Computed values

Compound	Space group	System	Theory	Remark	Result	experiment
Lu2Zn17	R-3m	-	PBEsol	-	cell volume per atom 14.9 A^3/atom	volume = 15.85 Å³/atom (diffraction)
In2PAs	P-4m2	+0.75% uniaxial strain along [001]	LDA	without LO-TO splitting	highest optical phonon frequency at Γ 305 cm^-1	-
Pb3Se2Te	#164	+1.5% biaxial strain in the (0001) plane	GFN1-xTB (tight binding)	-	ΔE vs. the undeformed cell 3.128 meV per atom; mean in-plane stress σ∥ (positive = tensile) 1.234 GPa	-
ordered Cd0.5Zn0.5O	#26	Pm order with 67% unlike pairs	r2SCAN	doubtful: it includes the strain energy of another functional's geometry	ΔE vs. P3m1 order -43.97 meV per atom	-